Computed values

We ran r2SCAN on hexagonal Zr6CuTe2 (P-62m) and found that its unit-cell parameter a is 7.657 angstrom, its cell parameter along the c axis is 3.815 angstrom, its crystallographic density Dx is 7.424 g/cm³ and its average nearest-neighbour interatomic distance is 2.839 angstrom.

When hexagonal Mg12Zn2In3Ga (P-6) is calculated with r2SCAN, the unit-cell parameter a is 8.033 angstrom, the cell parameter along the c axis is 6.742 angstrom, the crystallographic density Dx is 3.687 g/cm³, the average nearest-neighbour interatomic distance is 2.872 angstrom, the minimum first-shell coordination distance d_min of In is 2.917 angstrom and the longest In bond length in the first coordination shell is 3.371 angstrom.

We ran r2SCAN+rVV10 on W2Mo2SSe7 (P3m1) (+1.5% biaxial strain in the (0001) plane) and found that its unit-cell parameter a is 3.339 angstrom, its cell parameter along the c axis is 25.91 angstrom, its crystallographic density Dx is 7.594 g/cm³, its average nearest-neighbour interatomic distance is 2.523 angstrom, its minimum first-shell coordination distance d_min of S is 2.438 angstrom and its longest S bond length in the first coordination shell is 2.438 angstrom.

We ran PBEsol on Co3CuAl2 (P3m1) (at 4.5 GPa) and found that its unit-cell parameter a is 2.580 angstrom, its cell parameter along the c axis is 11.81 angstrom, its crystallographic density Dx is 7.175 g/cm³ and its average nearest-neighbour interatomic distance is 2.436 angstrom.

We ran HSE06 on Cs4Rb4ZnHgBi4 (C2/m) (at 1.5 GPa) and found that its unit-cell parameter a is 20.97 angstrom, its b is 6.182 angstrom, its cell parameter along the c axis is 10.72 angstrom, its crystallographic density Dx is 4.790 g/cm³, its average nearest-neighbour interatomic distance is 3.275 angstrom and its minimum first-shell coordination distance d_min of Cs is 3.698 angstrom.

We ran r2SCAN on La5Nb2O12 (C2/m) (+2.25% uniaxial strain along [100]) and found that its unit-cell parameter a is 13.27 angstrom, its b is 6.060 angstrom, its cell parameter along the c axis is 7.791 angstrom, its crystallographic density Dx is 5.976 g/cm³, its average nearest-neighbour interatomic distance is 2.207 angstrom and its minimum first-shell coordination distance d_min of La is 2.416 angstrom.

When Cd3SSe2 (P3m1) is calculated with r2SCAN, the unit-cell parameter a is 4.283 angstrom, the cell parameter along the c axis is 20.96 angstrom, the crystallographic density Dx is 5.260 g/cm³, the average nearest-neighbour interatomic distance is 2.601 angstrom, the minimum first-shell coordination distance d_min of Se is 2.640 angstrom and the longest Se bond length in the first coordination shell is 2.665 angstrom.

We ran r2SCAN on CrFe6Ni7 (P4/mmm) (at 1.5 GPa) and found that its unit-cell parameter a is 2.490 angstrom, its cell parameter along the c axis is 24.89 angstrom, its crystallographic density Dx is 8.585 g/cm³, its average nearest-neighbour interatomic distance is 2.490 angstrom and its avg. NN distance at the Cr site (12 neighbors) is 2.494 angstrom.

We ran PBEsol on WO3 (P-421m) and found that its unit-cell parameter a is 7.575 angstrom, its cell parameter along the c axis is 3.880 angstrom, its crystallographic density Dx is 6.918 g/cm³ and its average nearest-neighbour interatomic distance is 1.788 angstrom. Experiment gives WO3 (P21/c) a density of 7.16 g/cm³ (crystalline, approximate).

We ran PBEsol on D03 Fe3Al (-2.4% [111] uniaxial strain) and found that its unit-cell parameter a is 5.633 angstrom, its crystallographic density Dx is 7.234 g/cm³, its average nearest-neighbour interatomic distance is 2.390 angstrom, its minimum first-shell coordination distance d_min of Fe is 2.388 angstrom, its longest Fe bond length in the first coordination shell is 2.456 angstrom and its ⟨ε⊥⟩ is 0.410 %. Measurements on unstrained Fe3Al (BiF3 type (D03), Fm-3m) find a = 5.792 Å. Measurements on unstrained Fe3Al (Fm-3m) find a density of 6.7 g/cm³.

We ran r2SCAN+rVV10 on orthorhombic MoO3 (Cmcm) and found that its unit-cell parameter a is 3.749 angstrom, its b is 13.96 angstrom, its cell parameter along the c axis is 3.733 angstrom, its crystallographic density Dx is 4.893 g/cm³, its average nearest-neighbour interatomic distance is 1.793 angstrom and its minimum first-shell coordination distance d_min of Mo is 1.669 angstrom. Experiment gives MoO3 (molybdite, Pnma) a density of 4.72 g/cm³.

We ran r2SCAN+rVV10 on monoclinic ordered MoTe1.75Se0.25 (Cm) and found that its unit-cell parameter a is 28.88 angstrom, its b is 3.515 angstrom, its cell parameter along the c axis is 6.088 angstrom, its crystallographic density Dx is 7.454 g/cm³, its average nearest-neighbour interatomic distance is 2.677 angstrom and its ∠(a, c) of the conventional cell is 102.1 degrees.

We ran r2SCAN on BAlN2 (Pca21) (+3% biaxial strain in the (001) plane) and found that its unit-cell parameter a is 4.954 angstrom, its b is 6.055 angstrom, its cell parameter along the c axis is 4.326 angstrom, its crystallographic density Dx is 3.368 g/cm³, its average nearest-neighbour interatomic distance is 1.676 angstrom and its minimum first-shell coordination distance d_min of B is 1.574 angstrom.

When tetragonal Ag2CdSnTe4 (I-42m) is calculated with r2SCAN, the unit-cell parameter a is 6.457 angstrom, the cell parameter along the c axis is 13.02 angstrom, the crystallographic density Dx is 5.858 g/cm³, the average nearest-neighbour interatomic distance is 2.790 angstrom, the minimum first-shell coordination distance d_min of Ag is 2.776 angstrom and the longest Ag bond length in the first coordination shell is 2.776 angstrom.

When orthorhombic Ti7W5 (Cmmm) is calculated with r2SCAN, the unit-cell parameter a is 6.436 angstrom, the b is 19.14 angstrom, the cell parameter along the c axis is 3.201 angstrom, the crystallographic density Dx is 10.57 g/cm³, the average nearest-neighbour interatomic distance is 2.720 angstrom and the minimum first-shell coordination distance d_min of Ti is 2.680 angstrom.

We ran r2SCAN on orthorhombic MgCd2SnO4 (Imm2) (5 GPa) and found that its unit-cell parameter a is 5.613 angstrom, its b is 5.756 angstrom, its cell parameter along the c axis is 7.044 angstrom, its crystallographic density Dx is 6.301 g/cm³, its average nearest-neighbour interatomic distance is 2.076 angstrom and its minimum first-shell coordination distance d_min of Mg is 1.994 angstrom.

We ran r2SCAN on tetragonal Y2SiCrO8 (I-4) and found that its unit-cell parameter a is 4.954 angstrom, its cell parameter along the c axis is 11.12 angstrom, its crystallographic density Dx is 4.698 g/cm³, its average nearest-neighbour interatomic distance is 1.776 angstrom, its minimum first-shell coordination distance d_min of Si is 1.656 angstrom and its longest Si bond length in the first coordination shell is 1.656 angstrom.

When tetragonal BaZnSb2 (P4/nmm) (+1.6% isotropic strain within the (001) plane) is calculated with r2SCAN, the unit-cell parameter a is 4.541 angstrom, the cell parameter along the c axis is 12.01 angstrom, the crystallographic density Dx is 5.984 g/cm³, the average nearest-neighbour interatomic distance is 3.082 angstrom, the minimum first-shell coordination distance d_min of Ba is 3.583 angstrom and the longest Ba bond length in the first coordination shell is 3.900 angstrom. In the lab, unstrained BaZnSb2 (SrZnBi2 type, I4/mmm) shows a density of 6.12 g/cm³ (single crystal, X-ray density, X-ray diffraction).

When tetragonal GdMn2Si2 (I4/mmm) (-0.8% isotropic strain within the (001) plane) is calculated with PBEsol, the unit-cell parameter a is 3.827 angstrom, the cell parameter along the c axis is 10.33 angstrom, the crystallographic density Dx is 7.098 g/cm³, the average nearest-neighbour interatomic distance is 2.462 angstrom, the minimum first-shell coordination distance d_min of Si is 2.333 angstrom and the longest Si bond length in the first coordination shell is 2.494 angstrom. Measurements on unstrained GdMn2Si2 (I4/mmm) find a = 3.948, c = 10.468 Å (powder X-ray diffraction).

When SnC6Si (Amm2) (-2% uniaxial strain along [010]) is calculated with r2SCAN+rVV10, the unit-cell parameter a is 2.528 angstrom, the b is 7.165 angstrom, the crystallographic density Dx is 2.934 g/cm³, the average nearest-neighbour interatomic distance is 1.541 angstrom, the minimum first-shell coordination distance d_min of Sn is 2.212 angstrom and the longest Sn bond length in the first coordination shell is 2.212 angstrom.

We ran r2SCAN on rhombohedral Ta7Co6 (R-3m) (-1% isotropic strain within the (0001) plane) and found that its unit-cell parameter a is 4.886 angstrom, its cell parameter along the c axis is 26.23 angstrom, its crystallographic density Dx is 14.88 g/cm³, its average nearest-neighbour interatomic distance is 2.533 angstrom, its minimum first-shell coordination distance d_min of Co is 2.387 angstrom and its longest Co bond length in the first coordination shell is 2.982 angstrom.

When monoclinic SnGe2SeTe2 (Cm) (-1.5% [010] uniaxial strain) is calculated with r2SCAN, the unit-cell parameter a is 18.67 angstrom, the b is 4.140 angstrom, the cell parameter along the c axis is 4.445 angstrom, the crystallographic density Dx is 5.856 g/cm³, the average nearest-neighbour interatomic distance is 2.743 angstrom and the minimum first-shell coordination distance d_min of Ge is 2.634 angstrom.

When monoclinic ZrW2MoSi4 (C2/m) is calculated with PBEsol, the unit-cell parameter a is 8.925 angstrom, the b is 4.218 angstrom, the cell parameter along the c axis is 6.618 angstrom, the crystallographic density Dx is 8.977 g/cm³, the average nearest-neighbour interatomic distance is 2.477 angstrom and the ∠(a, c) of the conventional cell is 97.76 degrees.

We ran r2SCAN+rVV10 on monoclinic NbPt2Se4Te2 (Cm) (-0.5% [010] uniaxial strain) and found that its unit-cell parameter a is 19.14 angstrom, its b is 3.685 angstrom, its cell parameter along the c axis is 6.070 angstrom, its crystallographic density Dx is 8.179 g/cm³, its average nearest-neighbour interatomic distance is 2.548 angstrom and its minimum first-shell coordination distance d_min of Se is 2.445 angstrom.